| Compound | Symmetry | Case | measured | Method | Remark | Result |
|---|---|---|---|---|---|---|
| CoRuAl | I4mm | - | - | MACE-MPA-0 (machine-learned potential) | - | lowest optical phonon frequency at Γ (imaginary shown as negative) 146.5 1/cm |
| full-Heusler TiFe2Ge | Fm-3m | - | - | r2SCAN+SOC | - | calculated minimum direct band gap 0.519 eV |
| C4Si | R3m | - | - | HSE06 | - | calculated energy band gap 2.40 eV |
| NiFe3O6 | Cmmm | under uniaxial strain of -3% in the [001] direction | - | PBEsol | - | calculated energy band gap 0.00 eV |
| CoCu6Al7 | P2/m | (001) in-plane biaxial strain of +0.75% | - | r2SCAN | - | lattice parameter along the a axis 6.616 Å; cell parameter along the b axis 2.918 Å; length of lattice vector c 9.290 Å; density 5.881 g/cm³; mean nearest-neighbour distance 2.514 Å; minimum distance from Cu to its nearest neighbors 2.526 Å |
| La8Pt2Se2TeS3 | C2/m | (100) in-plane biaxial strain of -1.5% | - | HISS | - | volume per atom 27.3 Å³/atom |
| Al2Ga2N3As | P3m1 | - | - | r2SCAN | - | volume per atom 13.4 Å³/atom |
| NbP | I4_1md | - | C11 = 350 GPa (tetragonal non-centrosymmetric, single crystal, 77 K, ultrasound pulse-echo), C33 = 280 GPa (tetragonal, 1.8 K, ultrasound pulse-echo with density) | PBEsol | - | VRH shear modulus G 115.4 GPa; Young's modulus (Voigt–Reuss–Hill average) 291.0 GPa; elastic stiffness constant C11 347.7 GPa; elastic stiffness constant C12 166.9 GPa; elastic stiffness constant C13 134.2 GPa; elastic stiffness constant C33 279.6 GPa |
| BaAu3Ga | I4mm | - | - | MACE-MPA-0 (machine-learned potential) | - | VRH shear modulus G 14.84 GPa; Young's modulus (Voigt–Reuss–Hill average) 40.93 GPa; elastic stiffness constant C11 86.43 GPa; elastic stiffness constant C12 26.80 GPa; elastic stiffness constant C13 51.32 GPa; elastic stiffness constant C33 79.25 GPa |
| HfMn2As2 | I4/mmm | - | - | r2SCAN+SOC | - | electronic density of states near the Fermi level (within about 0.2 eV) 0.750 states/eV per atom |
| Au3Mg | I4/mmm | under uniaxial strain of -1% in the [001] direction | unstrained Au3Mg (Cmcm): volume = 16.92 Å³/atom (diffraction) | PBEsol | - | volume per atom 17.1 Å³/atom |
| ZrTiSe2Te2 | P3m1 | 1.5 GPa | - | rev-vdW-DF2 | - | volume per atom 24.8 Å³/atom |
| HfZrTi2Ni4Si4 | Cm | +0.8% uniaxial strain along [100] | - | PBEsol | - | volume per atom 14.3 Å³/atom |
| Mn2RuGa | P4/mmm | 2 GPa | - | PBEsol | - | electronic density of states near the Fermi level (within about 0.4 eV) 0.728 states/eV per atom; highest spin moment of any atom 2.805 Bohr magnetons |
| half-Heusler VCoSb | - | up-up-down-down magnetic structure | VCoSb (C1_b half-Heusler, F-43m): saturation moment per atom = 0.06 μB | r2SCAN | - | magnetic moment per atom 0.00 Bohr magnetons per atom |
| ZrTiSi | I4/mmm | - | - | r2SCAN | - | lattice parameter along the a axis 3.779 Å; length of lattice vector c 14.76 Å; density 5.267 g/cm³; mean nearest-neighbour distance 2.711 Å |
| ScTiNi | Pnma | - | - | r2SCAN+rVV10 | - | volume per atom 16.6 Å³/atom |
| AuBiTe | C2/c | at the lattice parameters of AuSbTe | - | r2SCAN+SOC | - | calculated energy band gap 0.16 eV |
| LaAlSiO | P63mc | at 5 GPa | - | r2SCAN0 | - | calculated energy band gap 1.78 eV |
| Y2Sc2InN5 | C2/m | - | - | PBEsol | - | volume per atom 12.7 Å³/atom |
| SrY2Cl8 | P4/mmm | - | - | r2SCAN | - | directional harmonic mean hole mass ⟨1/m_h*⟩⁻¹ 1.119 mₑ; VRH shear modulus G 16.76 GPa; Young's modulus (Voigt–Reuss–Hill average) 44.03 GPa; elastic stiffness constant C11 105.8 GPa; elastic stiffness constant C12 19.00 GPa |
| TiAu6Sn | C2/m | - | - | MACE-MPA-0 (machine-learned potential) | doubtful: it relaxed to a cell whose proportions differ from the given one's by over 8% | volume per atom 18.7 Å³/atom |
| Pb4Se5S | C2/m | - | - | PBEsol | - | mean distance between the lead site and the 6 closest atoms 3.011 Å |
| Hf3MoC4 | I4/mmm | - | - | r2SCAN | - | E_form -0.83 eV per atom |
| Ni6Cu5Al | Immm | under uniaxial strain of +2% in the [010] direction | - | PBEsol | - | volume per atom 11.0 Å³/atom |
| Hg8SeTe7 | Pmm2 | - | - | PET-OMAD-S (machine-learned potential) | - | volume per atom 33.9 Å³/atom |
| Zr2Ta4Mo2Si3Ge | C2 | - | - | PET-OMAD-S (machine-learned potential) | - | volume per atom 16.3 Å³/atom |
| PtCu3Al | Imm2 | - | - | r2SCAN | - | E_form -0.36 eV per atom |
| C6H11NO2 | P-1 | under uniaxial strain of +1% in the [010] direction | - | r2SCAN+D3(BJ)-ATM | doubtful: a label or description may not fit the structure that was computed | calculated minimum direct band gap 5.369 eV |
| C10H12N2 | P2_1/c | - | volume = 9.28 Å³/atom (298 K, diffraction) | r2SCAN+D3(BJ) | - | volume per atom 8.4 Å³/atom |
| Ga5AlN2As4 | Cm | under uniaxial strain of +1.5% in the [001] direction | - | r2SCAN | - | maximum first-shell bond length around arsenic 2.556 Å; average transverse strain -0.389 % |
| C8H6N2O2S4 | P-1 | - | - | r2SCAN+D3(BJ) | - | calculated minimum direct band gap 1.355 eV |